Calculated properties

compound & symmetry & case & method & remark & atomic volume [Å^3/atom] & experimental value \\
\hline
ordered Zr0.5Ti0.5O2 & P2/c, no. 13 & +2% biaxial strain in the (010) plane & MACE-MPA-0 (machine-learned potential) & - & 13.6 & - \\
AgCuInNi & Pmmm, no. 47 & - & vdW-DF-cx & - & 14.7 & - \\
TiW4 & R-3m, no. 166 & - & PBEsol & - & 15.6 & - \\
ordered Ga0.75Al0.25As & Cm, no. 8 & - & SevenNet-0 (machine-learned potential) & - & 23.8 & - \\
SrLaGaO4 & I4mm & -1.5% biaxial strain in the (100) plane & PBE & - & 13.5 & - \\
thortveitite (O7Sc2Si2) & - & - & PBE & - & 11.8 & volume 11.47 Å³/atom (diffraction) \\
ZrMoCN & R3m & - & LDA & - & 10.9 & - \\
Ga4P2AsSb & Amm2 & -1.5% uniaxial strain along [100] & GFN1-xTB (tight binding) & - & 24.2 & - \\
CdLaLiSb2 & Pmmm, no. 47 & at 5 GPa & PBEsol & - & 23.3 & - \\
β-Ge3N4 & P63/m & -1% biaxial strain in the (0001) plane & r2SCAN+D3(BJ) & - & 12.1 & - \\
C36 NbCo2 & P63/mmc & - & PET-OMat-S (machine-learned potential) & - & 12.7 & NbCo2 (Fd-3m): volume 12.95 Å³/atom (diffraction) \\
Pb2TiSnO6 & P4/mmm & - & r2SCAN & - & 12.9 & - \\
hexagonal CdS & - & +1% biaxial strain in the (10-10) plane & LDA & - & 23.9 & unstrained CdS (P63mc): volume 25.12 Å³/atom (diffraction) \\
ordered In0.2Ga0.8Sb & R3m, no. 160 & +2% biaxial strain in the (0001) plane & PET-OMat-S (machine-learned potential) & - & 32.3 & - \\
ordered ZnS0.5Se0.5 & P3m1, no. 156 & at 0.5 GPa & PBE+D3 & - & 20.8 & - \\
GaInMgO4 & R3m, no. 160 & - & PBEsol & - & 11.7 & - \\
Ag3Ca2Ga3 & Pm, no. 6 & +3% biaxial strain in the (010) plane & PET-OMat-S (machine-learned potential) & - & 22.3 & - \\
Cu3Se2 & Cmm2, no. 35 & - & r2SCAN & - & 17.4 & Cu3Se2 (P-421m): volume 17.56 Å³/atom (diffraction) \\
TaNbP2 & P-6m2 & at 8 GPa & PBE & - & 15.4 & - \\
MgO2Sn & P4mm, no. 99 & at 4 GPa & PET-OMat-S+D3(BJ) (machine-learned potential) & - & 14.9 & - \\
FePt & Pm-3m & - & PBE & not the ground state & 14.3 & FePt (P4/mmm): volume 13.80 Å³/atom (diffraction) \\
ordered Hf0.5Ti0.5GeSi & C2, no. 5 & - & PBE & - & 16.2 & - \\
ordered Sn0.125Ge0.875 & Pmm2, no. 25 & - & GFN1-xTB (tight binding) & - & 25.2 & - \\
ordered InTe0.125S0.125Se0.75 & Cm, no. 8 & -0.8% biaxial strain in the (100) plane & PET-MAD-S 1.6+D3(BJ) (machine-learned potential) & - & 29.3 & - \\
Ag5AsBr2 & R-3m, no. 166 & - & PET-OMAD-S (machine-learned potential) & - & 22.0 & - \\
Fe3Mn3Si2 & P-6m2, no. 187 & - & PBEsol & - & 10.8 & - \\
Co2Ni2RuSi10 & R3m, no. 160 & +2.4% biaxial strain in the (0001) plane & PBEsol & - & 13.5 & - \\
α-cristobalite SiO2 & P41212 & - & non-SCC DFTB (tight binding) & - & 13.5 & volume 14.27 Å³/atom (296 K, diffraction) \\
defect chalcopyrite HgAl2Se4 & I-4 & -1.5% biaxial strain in the (110) plane & MACE-MPA-0 (machine-learned potential) & - & 26.5 & unstrained HgAl2Se4 (I-4): volume 24.99 Å³/atom (diffraction) \\
Se & Pbam & - & PBE+D3(BJ) & - & 22.0 & Se (P21/c): volume 29.25 Å³/atom (150 K, diffraction) \\
Sc3Si2Cl & P-3m1 & - & PET-OMAD-S (machine-learned potential) & - & 19.7 & - \\
Td-IrTaTe4 & - & +2% biaxial strain in the (001) plane & PBE+D3(BJ) & - & 25.7 & - \\